| compound | space group | case | theory | remark | result | measured |
|---|---|---|---|---|---|---|
| MgSnO2 | P4mm | - | revPBE | - | calculated Eg (direct) 2.012 eV | - |
| TiTaGe2Si2 | F222, No. 22 | - | r²SCAN | - | lattice parameter along the a axis 4.885 Å; lattice constant b 8.483 Å; c-axis lattice parameter 8.719 Å; density ρ 7.909 g/cm^3; avg. NN distance rNN 2.581 Å | - |
| CuBiOTe | P4/nmm, No. 129 | +1% biaxial strain parallel to (100) | r²SCAN | - | c-axis lattice parameter 9.737 Å; density ρ 8.717 g/cm^3; avg. NN distance rNN 2.501 Å; minimum distance from Te to its nearest neighbors 2.653 Å; first-shell Te bond distance (max.) 2.658 Å; ε⊥ (normal to the (100) plane) -0.729 % | unstrained CuBiOTe (P4/nmm): a = 4.039, c = 9.527 Å (293 K, neutron powder diffraction) |
| Ga3AlN2Sb2 | Cmm2 | - | MACE-MPA-0 (machine-learned potential) | doubtful: it relaxed to a cell whose proportions differ from the given one's by over 8% | average volume per atom 18.8 A^3/atom | - |
| Li2PbNAs | P4/mmm, No. 123 | - | MACE-MPA-0 (machine-learned potential) | - | compression modulus 59 GPa | - |
| CHfSiO6 | P1, No. 1 | - | HSE06@PBE | - | calculated Eg (direct) 6.795 eV | - |
| WMoS4 | - | free-standing 2D crystal, in-plane εxx = εyy = +0.75% | PBEsol | - | E_vac − E_VBM 5.88 eV | - |
| Li2IrGa | F-43m, No. 216 | - | PBEsol | - | lattice parameter along the a axis 5.950 Å; density ρ 8.696 g/cm^3; avg. NN distance rNN 2.577 Å | - |
| BeSc2P2S | P-6m2, No. 187 | pressurized to 1.5 GPa | PBE | - | average volume per atom 20.9 A^3/atom | - |
| InGa3Se3S | P3m1, No. 156 | pressurized to 4.5 GPa | r2SCAN+D3(BJ) | - | lattice parameter along the a axis 3.686 Å; c-axis lattice parameter 15.24 Å; density ρ 5.492 g/cm^3; avg. NN distance rNN 2.429 Å; minimum distance from In to its nearest neighbors 2.560 Å; first-shell In bond distance (max.) 2.563 Å | - |
| Mn5FeGe2 | Amm2 | - | LDA (VWN) | - | DOS near EF (about ±0.2 eV) 1.306 states/eV per atom; DOS spin polarization near EF 2.09 %; highest spin moment of any atom 2.593 μ_B | - |
| RuWN2 | P3m1 | - | LDA | - | DOS near EF (about ±0.2 eV) 0.603 states/eV per atom; average vF 3.549 10⁵ m/s | - |
| Ti7V | P-6m2, No. 187 | - | r²SCAN | - | DOS near EF (about ±0.2 eV) 1.160 states/eV per atom | - |
| ZrWGe2Si2 | Amm2 | - | r²SCAN | - | average volume per atom 15.6 A^3/atom | - |
| hexagonal TaSi2 | - | - | r2SCAN+rVV10 | - | aggregate shear-wave velocity VS 4.170 km s⁻¹; elastic Debye temperature θD 562.9 K | Debye temperature 552 K (from elastic constants, resonant ultrasound) |
| Cd3S2Se | P3m1, No. 156 | under uniaxial strain of +1% in the [0001] direction | Stillinger-Weber (force field) | - | E(ε) − E(0) 0.863 meV per atom; σ (uniaxial, tension positive) 1.047 GPa | - |
| Ba2PbO4 | Pbam, No. 55 | - | PBEsol | - | static dielectric constant κ 17.3 | - |
| InAlAsSb | R3m | on the lattice of GaAlAsSb | LDA | - | minimum optical phonon frequency ω_min at the Γ point (imaginary modes negative) 33.93 1/cm | - |
| Ni3In2Bi2 | C2/m, No. 12 | - | PBEsol | - | lattice parameter along the a axis 12.55 Å; lattice constant b 4.133 Å; c-axis lattice parameter 5.378 Å; density ρ 10.30 g/cm^3; avg. NN distance rNN 2.609 Å; interaxial angle β in the conventional cell 107.9 deg | - |
| In3BAs4 | Pm, No. 6 | - | PET-OMat-S (machine-learned potential) | - | E_form 0.01 eV/atom | - |
| NbRu2Ti | Fm-3m, No. 225 | - | PET-MAD-S 1.6 (machine-learned potential) | - | minimum optical phonon frequency ω_min at the Γ point (imaginary modes negative) 188.9 1/cm | - |
| Zn3SeTe2 | P3m1, No. 156 | - | HSE06@PBE | - | calculated Eg (direct) 1.462 eV | - |
| PdRuSi | P-62m, No. 189 | -1% biaxial strain parallel to (0001) | MACE-MPA-0 (machine-learned potential) | - | average volume per atom 14.0 A^3/atom | - |
| β-cristobalite SiO2 | I-42d, No. 122 | +1% (001) biaxial strain, out-of-plane dimension fixed | non-SCC DFTB (tight binding) | - | E(ε) − E(0) 0.428 meV per atom; average in-plane normal stress (+ tensile, − compressive) 0.473 GPa | - |